First-principles data

Cs₂Ba₃(P₂O₇)₂ (No. 19) was studied in MS2, where its volume equals 18 Å³/atom. When it is measured, the volume is 17.60 Å³/atom (296 K, diffraction).

Within r2SCAN0, cubic diamond (carbon) is found to have a TO phonon at Γ of 1390 cm⁻¹ and a LO phonon at Γ of 1390 cm⁻¹. When it is measured, the zone-centre TO phonon is 1332 cm⁻¹ (diamond, 300 K, Raman) and the zone-centre LO phonon is 1333 cm⁻¹ (diamond).